formula, space group, system, functional, remark, highest phonon wavenumber at q = 0 (without LO–TO splitting) [cm^-1], experiment
CsNa2AsSe4, I-42m, -, DFT (PBEsol), without LO-TO splitting, 286, -
Ca4AsS2Cl, No. 139, -, WC, without LO-TO splitting, 233, -
CS2, No. 136, under biaxial strain of +0.75% in the (001) plane, DFT-LDA, without LO-TO splitting, 1532, unstrained CS2 (Cmce): highest zone-centre phonon 1530 cm⁻¹ (ATR infrared)
ordered HgS0.25Te0.75, No. 215, -, SevenNet-l3i5+D3(BJ) (machine-learned potential), without LO-TO splitting, 212, -
C18H8N4O2, No. 14, -, r2SCAN+D3(BJ), without LO-TO splitting, 3213, -
Nb2SSe3, P3m1, -, GFN1-xTB (tight binding), without LO-TO splitting, 316, -
rock-salt AgCl, Fm-3m, -, DFT (PBEsol), without LO-TO splitting, 117, "highest zone-centre phonon 119 cm⁻¹ (25 K, far-infrared reflection)"
CaZnBiSb, No. 139, -, DFT (PBEsol), without LO-TO splitting, 179, -
KB2SbO6, R-3, -, SevenNet-0 (machine-learned potential), without LO-TO splitting, 1159, -
NaZnAsO4, No. 82, -, DFT (PBEsol), without LO-TO splitting, 809, -
HfZr2Pd4Ge2Si2, No. 71, -, DFT (PBEsol), without LO-TO splitting, 376, -
CsZnAlP2, No. 12, -, DFT (PBEsol), without LO-TO splitting, 421, -
TiFeCoIn, No. 216, -, MACE-MPA-0 (machine-learned potential), without LO-TO splitting, 222, -
Fe2Co3Pt, P-3m1, -, PET-OMat-S (machine-learned potential), without LO-TO splitting, 260, -
Co3RuAl2, No. 8, -, PET-OMat-S (machine-learned potential), without LO-TO splitting, 366, -
CaBrCl, No. 65, -, PET-MAD-S 1.6 (machine-learned potential), without LO-TO splitting, 235, -
alpha-Mg2V2O7, -, "ε = -3% along [010], all other strain components zero", hybrid DFT (HSE06), without LO-TO splitting, 1047, -
CaZrO3, No. 167, -, rigid-ion Morse (force field), without LO-TO splitting, 928, -
PbZn5S5Se, No. 156, -, DFT (PBEsol), without LO-TO splitting, 340, -
ScInSe2, No. 164, -, SG4, without LO-TO splitting, 279, -
HfCr3Al2C2, No. 156, -, hybrid DFT (HSE06), without LO-TO splitting, 704, -
ordered Ti2Mo0.5W0.5Ni, No. 123, -, DFT (PBEsol), without LO-TO splitting, 310, -
Co2Pt4Ni3, C2/m, -, PET-OMat-S (machine-learned potential), without LO-TO splitting, 257, -
CH6BF4N3, R3m, at 3 GPa, PET-OMat-S+D3(BJ) (machine-learned potential), without LO-TO splitting, 3558, -